{"compound": "Lu2CoAl8", "space_group": "P4/mmm", "system": "at 3 GPa", "method": "PBEsol", "D(E) averaged from about 0.4 eV below to about 0.4 eV above EF [states/eV per atom]": 0.309}
{"compound": "Ru3Co6Ag5", "space_group": "P3m1", "system": "on the lattice of Ru3Co6Cu5", "method": "PBEsol", "remark": "doubtful", "D(E) averaged from about 0.4 eV below to about 0.4 eV above EF [states/eV per atom]": 0.894, "spin polarization near the Fermi level [%]": -9.65, "maximum atom-resolved spin moment [Bohr magnetons]": 1.534}
{"compound": "LiPdGaF6", "space_group": "P-31c", "method": "LDA", "D(E) averaged from about 0.4 eV below to about 0.4 eV above EF [states/eV per atom]": 0.557}
{"compound": "CsKWF6", "space_group": "P4/nmm", "method": "WC", "remark": "doubtful", "D(E) averaged from about 0.4 eV below to about 0.4 eV above EF [states/eV per atom]": 0.851}
{"compound": "Hf2WVO8", "space_group": "Cmmm", "system": "-1% biaxial strain in the (100) plane", "method": "PBEsol", "D(E) averaged from about 0.4 eV below to about 0.4 eV above EF [states/eV per atom]": 0.495, "spin polarization near the Fermi level [%]": 57.77, "maximum atom-resolved spin moment [Bohr magnetons]": 1.665, "E_strain [meV per atom]": 3.845, "average in-plane normal stress (+ tensile, − compressive) [GPa]": -5.439}
{"compound": "TaWS2Se2", "space_group": "P3m1", "system": "+0.5% biaxial strain in the (0001) plane", "method": "r2SCAN+rVV10", "remark": "doubtful", "D(E) averaged from about 0.4 eV below to about 0.4 eV above EF [states/eV per atom]": 0.326}
{"compound": "Ni4GeSi3", "space_group": "P21", "system": "at 10 GPa", "method": "PBEsol", "D(E) averaged from about 0.4 eV below to about 0.4 eV above EF [states/eV per atom]": 0.372}
{"compound": "TaNbTiN3", "space_group": "P-6m2", "system": "-1% uniaxial strain along [11-20]", "method": "revTPSS", "D(E) averaged from about 0.4 eV below to about 0.4 eV above EF [states/eV per atom]": 0.350, "E_strain [meV per atom]": 1.814, "uniaxial stress σ (positive in tension) [GPa]": -5.213}
{"compound": "Sb4Ga3P5As2", "space_group": "R3m", "method": "PW91", "D(E) averaged from about 0.4 eV below to about 0.4 eV above EF [states/eV per atom]": 0.280}
{"compound": "Mn2PdZn", "space_group": "P4/mmm", "method": "PBEsol", "D(E) averaged from about 0.4 eV below to about 0.4 eV above EF [states/eV per atom]": 0.822, "maximum atom-resolved spin moment [Bohr magnetons]": 3.382}
{"compound": "SnPbSi4Ge6", "space_group": "Pm", "system": "-1.5% biaxial strain in the (010) plane", "method": "RPBE+SOC", "D(E) averaged from about 0.4 eV below to about 0.4 eV above EF [states/eV per atom]": 0.048}
{"compound": "fct PtFe", "system": "at 3 GPa", "method": "LDA (VWN)", "D(E) averaged from about 0.4 eV below to about 0.4 eV above EF [states/eV per atom]": 1.261, "maximum atom-resolved spin moment [Bohr magnetons]": 2.808, "experiment": "PtFe (P4/mmm): ordered moment 2.8 μB (for Fe, by neutron diffraction, on a bulk sample)"}
{"compound": "TaMo2CuAl7", "space_group": "Cm", "method": "PBE", "D(E) averaged from about 0.4 eV below to about 0.4 eV above EF [states/eV per atom]": 0.418}
{"compound": "Zr2SSe3", "space_group": "P-3m1", "method": "GFN1-xTB (tight binding)", "remark": "doubtful: it relaxed to a cell whose proportions differ from the given one's by over 8%", "D(E) averaged from about 0.4 eV below to about 0.4 eV above EF [states/eV per atom]": 0.610}
{"compound": "Mg3CuO4", "space_group": "Pm-3m", "method": "LAK", "D(E) averaged from about 0.4 eV below to about 0.4 eV above EF [states/eV per atom]": 0.172}
{"compound": "Ti3Mo3Co7", "space_group": "R3m", "method": "LDA", "D(E) averaged from about 0.4 eV below to about 0.4 eV above EF [states/eV per atom]": 1.168}
{"compound": "ordered CoGe0.25Si0.75", "space_group": "P21", "method": "LDA", "D(E) averaged from about 0.4 eV below to about 0.4 eV above EF [states/eV per atom]": 0.405}
{"compound": "Sc2CuGa8", "space_group": "P4/mmm", "system": "on the lattice of Lu2CuGa8", "method": "r2SCAN+SOC", "D(E) averaged from about 0.4 eV below to about 0.4 eV above EF [states/eV per atom]": 0.368}
{"compound": "TaMo3S8", "space_group": "P-6m2", "method": "r2SCAN", "D(E) averaged from about 0.4 eV below to about 0.4 eV above EF [states/eV per atom]": 0.169}
{"compound": "Al4HfZrC5", "space_group": "R3m", "method": "BLYP", "D(E) averaged from about 0.4 eV below to about 0.4 eV above EF [states/eV per atom]": 0.150}
{"compound": "Ti6VC2N5", "space_group": "R3m", "system": "+0.5% biaxial strain in the (0001) plane", "method": "PBE", "D(E) averaged from about 0.4 eV below to about 0.4 eV above EF [states/eV per atom]": 0.393}
{"compound": "TaS", "space_group": "Pnma", "method": "MS2", "D(E) averaged from about 0.4 eV below to about 0.4 eV above EF [states/eV per atom]": 0.555}
{"compound": "Si2CGe", "space_group": "Cm", "system": "+2.4% biaxial strain in the (010) plane", "method": "PBE", "D(E) averaged from about 0.4 eV below to about 0.4 eV above EF [states/eV per atom]": 0.230}
{"compound": "HfMoV2O8", "space_group": "P2", "method": "r2SCAN", "D(E) averaged from about 0.4 eV below to about 0.4 eV above EF [states/eV per atom]": 0.510, "spin polarization near the Fermi level [%]": 98.33, "maximum atom-resolved spin moment [Bohr magnetons]": 1.566}